DFT results

| compound | space group | lab value | functional | longitudinal speed of sound [km/s] | transverse speed of sound [km/s] | Debye temperature [K] |
|---|---|---|---|---|---|---|
| spinel FeCr2S4 | Fd-3m | Debye temperature = 250 K (cubic spinel, Moessbauer Debye temperature, Moessbauer spectroscopy) | AM05 | 5.64 | 3.04 | 399 |
| La3Te4 | I-43d, No. 220 | Debye temperature = 205 K (calorimetric, low-temperature heat capacity) | revPBE+D3 | 3.71 | 2.06 | 218 |
| bcc potassium | - | longitudinal speed of sound = 2600 m/s (bcc, 293 K), transverse speed of sound = 1.22 km/s (293 K), Debye temperature = 100 K (bcc, 298 K) | revPBE+D3 | 2.57 | 1.31 | 100 |
| zinc-blende boron phosphide | F-43m, No. 216 | Debye temperature = 985 K | r²SCAN+D4 | 11.6 | 7.66 | 1102 |
| cubic magnesium germanide | - | Debye temperature = 492 K (single crystal, from elastic constants) | r²SCAN+D3 | 6.32 | 4.03 | 478 |
| V2C | Pbcn | V2C (phase not stated): Debye temperature = 490 K (calorimetric, low-temperature specific heat) | revPBE | 8.29 | 4.54 | 675 |
| cubic cadmium sulfide | F-43m, No. 216 | CdS (P63mc): longitudinal speed of sound = 4.5 km/s (300 K), transverse speed of sound = 1.8 km/s (300 K); CdS (wurtzite, P63mc): Debye temperature = 220 K | RPBE | 3.98 | 1.99 | 218 |
| NiTa2O6 | P42/mnm | - | revTPSS | 6.13 | 3.22 | 466 |
| rutile-type manganese(II) fluoride | - | longitudinal speed of sound = 5.742 km/s (rutile, 293 K, Hill average of single-crystal constants, pulse ultrasonic), transverse speed of sound = 2.802 km/s (rutile, 298 K, isotropic Hill average from single-crystal elastic constants, ultrasonic pulse), Debye temperature = 402.7 K (rutile, 300 K, from elastic constants, Hill average of single-crystal constants, pulse ultrasonic) | revTPSS | 5.65 | 2.59 | 356 |
| γ-lithium aluminate | - | LiAlO2 (phase not stated): Debye temperature = 676 K (calorimetric, low-temperature heat capacity) | RPBE | 7.98 | 4.61 | 681 |
| hcp lutetium | - | longitudinal speed of sound = 2.765 km/s (293 K), transverse speed of sound = 1.574 km/s (293 K), Debye temperature = 185 K (0 K, from elastic constants) | vdW-DF2 | 2.99 | 1.76 | 186 |
| hcp Ru | P63/mmc | longitudinal speed of sound = 6728 m/s, or 6.728 km/s (polycrystal, 293 K), transverse speed of sound = 3740 m/s (hcp), Debye temperature = 600 K (0 K) | OFR2 | 7.05 | 4.09 | 569 |
| PtHg | P4/mmm | PtHg (tetragonally distorted cubic, P4/mmm): Debye temperature = 206 K (from recoil-free fraction, two-phase PtHg + Hg2Pt sample, 199Hg Mössbauer spectroscopy) | revPBE | 3.15 | 1.34 | 170 |
| CaMgSi (calcium magnesium silicide) | Pnma, No. 62 | - | LAK | 7.29 | 4.57 | 529 |
| ThCr2Si2-type BaPd2As2 | I4/mmm | BaPd2As2 (ThCr2Si2-type tetragonal, I4/mmm): Debye temperature = 144 K (single crystal, calorimetric, specific heat) | AM05 | 3.95 | 2.14 | 257 |
| layered LiVO2 | R-3m, No. 166 | - | DFT-LDA | 7.94 | 4.50 | 746 |